{"formula": "Pd₆AlBBi", "sg": "P6̄, hexagonal", "case": "uniaxially strained by -2.4% along [0001]", "xc": "PET-OMat-S (machine-learned potential)", "volume [Å³/atom]": 15.3}
{"formula": "Ba₂NiWO₆", "sg": "Fm3̄m, cubic", "xc": "r²SCAN", "magnetic moment [μB/atom]": 0.19}
{"formula": "alpha-Si₃N₄", "xc": "DFT-LDA", "hole mass (harmonic mean over directions) [m_e]": 1.357}
{"formula": "alpha-Ga₂O₃", "case": "(0001) in-plane biaxial strain of +1%", "xc": "GGA-PBEsol", "strain normal to the (0001) plane [%]": -0.748}
{"formula": "La2GaAl2As", "sg": "Imm2", "case": "+0.8% biaxial strain in the (001) plane", "xc": "GGA-PBE", "remark": "doubtful", "density of states within about 0.2 eV of the Fermi level [states/eV per atom]": 0.249}
{"formula": "C15 ZrMn₂", "sg": "Fd3̄m, cubic", "xc": "GGA-PBEsol", "magnetic moment [μB/atom]": 0.47}
{"formula": "Sb₄Al₂P₃As₃", "sg": "P3m1, trigonal", "case": "2 GPa", "xc": "r2SCAN0", "computed band gap [eV]": 0.00}
{"formula": "GeSSe", "sg": "P3m1, trigonal", "xc": "PBE+D3(BJ)", "elastic constant C44 [GPa]": 11.01}
{"formula": "NaGe₃P₃", "sg": "Pmc2₁, orthorhombic", "xc": "GGA-PBE", "volume [Å³/atom]": 23.5, "experimental value": "volume = 22.51 Å³/atom (93 K, diffraction)"}
{"formula": "NbTa₂", "sg": "P3̄m1, trigonal", "xc": "PBEsol+SOC", "computed band gap [eV]": 0.00}
{"formula": "ordered Ga₀.₅Al₀.₅N", "sg": "P3m1, trigonal", "case": "(0001) in-plane biaxial strain of +4.5%", "xc": "GGA-PBEsol", "lattice constant a [Å]": 3.288, "lattice constant c [Å]": 14.90, "density [g/cm³]": 4.453, "mean distance to the nearest neighbour [Å]": 1.938, "shortest distance from Ga to its first shell of neighbours [Å]": 1.971, "longest distance from Ga to its first shell of neighbours [Å]": 1.986}
{"formula": "ordered Mg₀.₅Zn₀.₅Se", "sg": "P3m1, trigonal", "xc": "GGA-PBE", "formation energy [eV/atom]": -0.97}
{"formula": "Bi₂RuFeO₆", "sg": "R3, rhombohedral", "case": "(0001) in-plane biaxial strain of -1%", "xc": "GGA-PBEsol", "spin polarisation near the Fermi level [%]": 24.28, "largest spin moment on one atom [μB]": 3.595, "energy relative to the unstrained cell [meV/atom]": 1.763, "mean in-plane stress, positive in tension [GPa]": -2.270}
{"formula": "BaH₂", "sg": "P6₃/mmc, hexagonal", "xc": "r²SCAN", "volume [Å³/atom]": 17.0, "experimental value": "BaH2 (Pnma): volume = 18.54 Å³/atom (diffraction)"}
{"formula": "ordered Ga₀.₆Al₀.₄P", "sg": "Cm, monoclinic", "case": "uniaxially strained by -2% along [100]", "xc": "SevenNet-0 (machine-learned potential)", "volume [Å³/atom]": 20.7}
{"formula": "ordered In₀.₇₅Ga₀.₂₅Se", "sg": "I4̄2m, tetragonal", "xc": "r²SCAN", "lattice constant a [Å]": 8.132, "lattice constant c [Å]": 6.591, "density [g/cm³]": 5.562, "mean distance to the nearest neighbour [Å]": 2.676, "shortest distance from Ga to its first shell of neighbours [Å]": 2.440, "longest distance from Ga to its first shell of neighbours [Å]": 2.440}
{"formula": "La₂YLuO₆", "sg": "Pm, monoclinic", "xc": "revPBE", "formation energy [eV/atom]": -3.35}
{"formula": "CuZnSSe", "sg": "P3m1, trigonal", "case": "(101̄0) in-plane biaxial strain of -1%", "xc": "GGA-PBE", "density of states within about 0.2 eV of the Fermi level [states/eV per atom]": 0.479, "mean Fermi velocity [10⁵ m/s]": 3.913, "energy relative to the unstrained cell [meV/atom]": 1.437, "mean in-plane stress, positive in tension [GPa]": -1.003}
{"formula": "Cu₂Ag₅In₃", "sg": "Pm, monoclinic", "xc": "PET-MAD-S 1.6 (machine-learned potential)", "volume [Å³/atom]": 18.4}
{"formula": "Co₂NiSi₆", "sg": "Cmcm, orthorhombic", "xc": "GGA-PBEsol", "remark": "doubtful: it includes the strain energy of another functional's geometry", "energy relative to the I4/mmm order [meV/atom]": -3.232}
{"formula": "tetragonal TlSe", "sg": "I4/mcm, tetragonal", "xc": "DFT-LDA", "volume [Å³/atom]": 26.1, "experimental value": "volume = 28.02 Å³/atom (diffraction)"}
{"formula": "In₄TeSeS₂", "case": "two-dimensional crystal, -1% in-plane uniaxial strain perpendicular to the shortest lattice vector", "xc": "r²SCAN", "electron effective mass [m_e]": 0.23}
{"formula": "ZrPt₃Si₄", "sg": "Pm, monoclinic", "xc": "SevenNet-l3i5 (machine-learned potential)", "formation energy [eV/atom]": -0.66}
{"formula": "ZnTiO₃", "sg": "C2/m, monoclinic", "case": "at the lattice parameters of ZnSnO₃", "xc": "PBE+D3(BJ)", "mean distance to the nearest neighbour [Å]": 1.926, "mean distance from the Ti site to its 6 nearest neighbours [Å]": 2.020}